Computed values

Compound & Space group & Functional & Atomic volume [Å3/atom] & experiment \\
\hline
sodium metaborate & R$\bar{3}$c, rhombohedral & r2SCAN & 10.7 & volume = 11.08 Å³/atom (diffraction) \\
SrIr$_{2}$O$_{6}$ & P$\bar{3}$1m, trigonal & r2SCAN & 14.1 & - \\